Computed values

We ran PBEsol on trigonal TaSi2C3 (space group #156) and found that its volume is 12 Å³/atom. We ran HSE06 on Ag3SbO4 (space group P-43n) (-1% uniaxial strain along [110]) and found that its volume is 16 Å³/atom. We ran B1WC on tetragonal Mg2SiGeSb4 (space group #82) and found that its volume is 30 Å³/atom. We ran r2SCAN+D3(BJ)-ATM on rhombohedral InSb3SeTe5 (space group #160) and found that its volume is 32 Å³/atom. When ZrPt3 (Pm-3m) is measured, the volume is 15.88 Å³/atom (diffraction). When L12 ZrPt3 (space group Pm-3m) is calculated with LDA, the volume is 16 Å³/atom. We ran PBEsol on La5PdSn2 (space group I4/mmm) and found that its volume is 28 Å³/atom. When tetragonal B3N2As (space group #119) (under uniaxial strain of +0.75% in the [110] direction) is calculated with SCAN, the volume is 8 Å³/atom. When trigonal intermetallic V5Mo (space group #164) (+2.4% (0001) biaxial strain) is calculated with r2SCAN, the volume is 14 Å³/atom. When tetragonal ordered Ti0.5Hf0.5 (space group #123) is calculated with r2SCAN-L, the volume is 20 Å³/atom. In experiments on ZnAl2S4 (Fd-3m), the volume is 17.88 Å³/atom (diffraction). We ran LDA on ZnAl2S4 (space group P-42m) and found that its volume is 19 Å³/atom. When Ti3Fe2Zn (space group P4/mmm) (at 5 GPa) is calculated with HSEsol, the volume is 13 Å³/atom. We ran SCAN on MgHfCu4 (space group F-43m) and found that its volume is 14 Å³/atom. When tetragonal lanthanum platinum tin silicide LaPtSn2Si (space group #107) is calculated with MS1, the volume is 23 Å³/atom. We ran PBEsol on rhombohedral scandium indium aluminum nitride ScInAl2N4 (space group #166) (at 10 gigapascals) and found that its volume is 10 Å³/atom. We ran HSE06 on orthorhombic magnesium tin oxide MgSnO3 (space group #62) and found that its volume is 11 Å³/atom. When triclinic Gd5ScTeO12 (space group #1) is calculated with PBEsol, the volume is 14 Å³/atom. We ran rVV10 on monoclinic In2Ga2S3Se (space group #8) (+3% (100) biaxial strain) and found that its volume is 27 Å³/atom. As measured, unstrained CdTe (F-43m) has a volume of 34.01 Å³/atom (diffraction). When zinc-blende CdTe (under uniaxial strain of +3% in the [001] direction) is calculated with MS2, the volume is 34 Å³/atom. We ran r2SCAN+SOC on cubic intermetallic NbRhCu4 (space group #216) and found that its volume is 13 Å³/atom. We ran BEEF-vdW on monoclinic Cd6S5Se (space group #12) and found that its volume is 22 Å³/atom. We ran PBEsol+D4 on trigonal Li6OTe2 (space group #164) and found that its volume is 16 Å³/atom. We ran PET-MAD-S 1.6 (machine-learned potential) on rhombohedral ordered Mg0.5Zn0.5Se (space group #166) (+2% (0001) biaxial strain) and found that its volume is 20 Å³/atom. When tetragonal intermetallic Ti2ZnPb (space group #123) is calculated with r2SCAN, the volume is 18 Å³/atom. We ran HSE06 on rhombohedral cesium lanthanum indium bromide CsLaIn2Br6 (space group #146) and found that its volume is 45 Å³/atom. We ran BLYP on rhombohedral In3GaAsP3 (space group #160) and found that its volume is 27 Å³/atom. Experimentally, AgAlS2 (I-42d) has a volume of 20.80 Å³/atom (diffraction). We ran PBEsol on chalcopyrite AgAlS2 and found that its volume is 21 Å³/atom. We ran rMS-RPBEl on tetragonal intermetallic CaMg2Ag3 (space group #123) and found that its volume is 21 Å³/atom. When monoclinic intermetallic MnSnNi10 (space group #12) is calculated with HSEsol, the volume is 11 Å³/atom. When monoclinic Cu2CdGeSe3Te (space group #8) is calculated with r2SCAN, the volume is 24 Å³/atom. As measured, unstrained Sr2GeSe4 (Ama2) has a volume of 28.70 Å³/atom (diffraction). We ran r2SCAN on orthorhombic Sr2GeSe4 (space group #40) (-0.75% (001) biaxial strain) and found that its volume is 29 Å³/atom. When Mo3As (space group Pm-3n) is calculated with r2SCAN+SOC, the volume is 15 Å³/atom. When orthorhombic Y2SeO5 (space group #39) is calculated with r2SCAN+rVV10, the volume is 14 Å³/atom.